DFT results

When Föppl-structure LiO (-0.8% [11-20] uniaxial strain) is calculated with PBE, the unit-cell parameter c is 7.682 angstrom, the density ρ is 2.307 g/cm³, the average nearest-neighbor distance is 1.804 angstrom, the min. O–1NN distance is 1.549 angstrom, the distance from oxygen to the furthest atom in its first coordination sphere is 1.549 angstrom and the average transverse strain is 0.164 %. In experiments on unstrained LiO (P63/mmc), a = 3.142, c = 7.65 Å (experimental geometry quoted from Föppl) and the density is 2.26 g/cm³.
When Ca2SnPBr3 (P4/mmm) (+1.5% uniaxial strain along [100]) is calculated with r2SCAN, the unit-cell parameter c is 5.856 angstrom, the density ρ is 3.722 g/cm³, the average nearest-neighbor distance is 2.933 angstrom, the min. Br–1NN distance is 2.928 angstrom, the distance from bromine to the furthest atom in its first coordination sphere is 3.015 angstrom and the average transverse strain is -0.179 %.
We ran PBE on Si7C3 (R3m) (-1.5% biaxial strain in the (0001) plane) and found that its unit-cell parameter c is 44.48 angstrom, its density ρ is 2.925 g/cm³, its average nearest-neighbor distance is 1.985 angstrom, its min. C–1NN distance is 1.895 angstrom, its distance from carbon to the furthest atom in its first coordination sphere is 1.949 angstrom and its strain component in the direction normal to (0001) is 0.885 %.
When Cd4Hg4Te7Se (P3m1) ((10-10) in-plane biaxial strain of +0.8%) is calculated with PBEsol, the unit-cell parameter c is 7.536 angstrom, the density ρ is 6.802 g/cm³, the average nearest-neighbor distance is 2.770 angstrom, the min. Se–1NN distance is 2.676 angstrom, the distance from selenium to the furthest atom in its first coordination sphere is 2.694 angstrom and the strain component in the direction normal to (10-10) is -0.887 %.
We ran r2SCAN on Mg2GaVP4 (I-4) (-1% biaxial strain in the (100) plane) and found that its unit-cell parameter c is 10.63 angstrom, its density ρ is 2.783 g/cm³, its average nearest-neighbor distance is 2.343 angstrom, its min. Mg–1NN distance is 2.551 angstrom, its distance from magnesium to the furthest atom in its first coordination sphere is 2.560 angstrom and its strain component in the direction normal to (100) is 1.242 %.
We ran PBEsol on ZrTi2N2O (I4mm) ((100) in-plane biaxial strain of +1%) and found that its unit-cell parameter c is 13.07 angstrom, its density ρ is 6.125 g/cm³, its average nearest-neighbor distance is 2.110 angstrom, its min. O–1NN distance is 2.152 angstrom, its distance from oxygen to the furthest atom in its first coordination sphere is 2.301 angstrom and its strain component in the direction normal to (100) is -0.809 %.
When Y2ScAlN4 (R-3m) (+1.5% biaxial strain in the (10-10) plane) is calculated with PBE, the unit-cell parameter c is 32.25 angstrom, the density ρ is 5.041 g/cm³, the average nearest-neighbor distance is 2.250 angstrom, the min. Al–1NN distance is 2.139 angstrom, the distance from aluminum to the furthest atom in its first coordination sphere is 2.254 angstrom and the strain component in the direction normal to (10-10) is -1.047 %.
When Ta4Ru2C3N3 (P-62m) ((10-10) in-plane biaxial strain of -1.5%) is calculated with PBEsol, the unit-cell parameter c is 5.593 angstrom, the density ρ is 13.46 g/cm³, the average nearest-neighbor distance is 2.161 angstrom, the min. N–1NN distance is 2.151 angstrom, the distance from nitrogen to the furthest atom in its first coordination sphere is 2.274 angstrom and the strain component in the direction normal to (10-10) is 1.089 %.
We ran PBEsol on Be3B2O6 (P42/mnm) (-1% uniaxial strain along [100]) and found that its unit-cell parameter c is 8.087 angstrom, its density ρ is 3.171 g/cm³, its average nearest-neighbor distance is 1.536 angstrom, its min. O–1NN distance is 1.456 angstrom, its distance from oxygen to the furthest atom in its first coordination sphere is 1.471 angstrom and its average transverse strain is 0.343 %.
We ran PBEsol on Co2AuCu3Sn6 (P312) (+2.4% uniaxial strain along [11-20]) and found that its unit-cell parameter c is 5.108 angstrom, its density ρ is 9.150 g/cm³, its average nearest-neighbor distance is 2.562 angstrom, its min. Co–1NN distance is 2.554 angstrom, its distance from cobalt to the furthest atom in its first coordination sphere is 2.651 angstrom and its average transverse strain is -0.786 %.
When Ta5W2C7 (R-3m) (-2% [1-100] uniaxial strain) is calculated with r2SCAN, the unit-cell parameter c is 54.05 angstrom, the density ρ is 14.90 g/cm³, the average nearest-neighbor distance is 2.188 angstrom, the min. C–1NN distance is 2.149 angstrom, the distance from carbon to the furthest atom in its first coordination sphere is 2.241 angstrom and the average transverse strain is 0.558 %.
When Sn2GeSe3 (P-3m1) ((10-10) in-plane biaxial strain of +1.5%) is calculated with PBEsol, the unit-cell parameter c is 10.26 angstrom, the density ρ is 6.037 g/cm³, the average nearest-neighbor distance is 2.894 angstrom, the min. Ge–1NN distance is 2.820 angstrom, the distance from germanium to the furthest atom in its first coordination sphere is 2.843 angstrom and the strain component in the direction normal to (10-10) is -1.308 %.